Computed values

Task: estimate the DFT (r2SCAN) result for BaYF5 (P4/mmm) (-2.25% biaxial strain in the (001) plane).
Answer: total (electronic + ionic) dielectric constant 10.6

Q: What does DFT (r2SCAN) give for NiAs-type BaO (P63/mmc) (remark: without LO-TO splitting)?
A: The highest-frequency Γ mode without LO–TO splitting is 432 cm-1.
When BaO (Fm-3m) is measured, the highest zone-centre phonon is 146 cm⁻¹ (infrared TO mode).

Q: What does DFT (PBEsol) give for Mn4ScTi (F-43m)?
A: The atomic volume is 12.8 Å3/atom.

Q: What does WC give for Zr2Co (I4/mcm)?
A: The N(E) within ~0.4 eV of EF is 1.135 states/eV per atom.

Q: What does PET-MAD-S 1.6 (machine-learned potential) give for CsF6SnTl (P312) (remark: without LO-TO splitting)?
A: The highest-frequency Γ mode without LO–TO splitting is 548 cm-1.

Task: estimate the mBEEF result for C2GeSi5 (Amm2).
Answer: N(E) within ~0.2 eV of EF 0.063 states/eV per atom

Task: estimate the DFT-LDA result for CoAl2 (Fm-3m) (on the lattice of PtAl2).
Answer: lowest ω_opt(Γ) (< 0 if imaginary) 198.6 cm-1

Q: What does DFT (PBEsol) give for GaMgNiRu (F-43m)?
A: The elastic stiffness constant C44 is 99.10 GPa, the directionally averaged bare plasma frequency is 5.150 eV, the product of resistivity and electron mean free path, averaged over directions is 11.13 10⁻¹⁶ Ω m², the Poisson's ratio νH in the Hill approximation is 0.288, the isotropic aggregate VP is 5.759 km/s and the polycrystalline transverse sound velocity is 3.140 km/s.

Task: estimate the PBEsol+SOC result for CrNiSe2 (P-31m) (same cell size and shape as TiCrSe2).
Answer: magnetic moment 0.76 μB per atom

Task: estimate the DFT (PBEsol) result for BaCaGe4Se10 (P1).
Answer: ΘD (elastic) 186.1 K

Q: What does DFT (r2SCAN) give for HfO8Si2Zr (I-4) (under biaxial strain of -1.2% in the (001) plane)?
A: The strain perpendicular to the (001) plane is 1.135 %.

Task: estimate the DFT (PBEsol) result for Al4As4InN (Imm2).
Answer: effective mass of electrons 0.08 m₀

Task: estimate the DFT (PBEsol) result for SrCaPdGa (Amm2).
Answer: formation energy from the elements -0.54 eV atom⁻¹

Task: estimate the r²SCAN+rVV10 result for CoGa2Ru (P4/mmm) (same cell size and shape as RuPtGa2).
Answer: magnetic moment 0.13 μB per atom

Task: estimate the MACE-MPA-0 (machine-learned potential) result for Ca4ScSe6Y (C2/m) (remark: without LO-TO splitting).
Answer: highest-frequency Γ mode without LO–TO splitting 201 cm-1

Q: What does DD-r²SCANH give for Cd3Mg2S2Se4Zn (P1)?
A: The calculated energy band gap is 3.16 eV.